GaSe (R3m): theory against experiment

Band gap. Calculations give 2.28 eV with HSE06. Experiment gives 2.0 eV and 2.1 eV (Photoluminescence).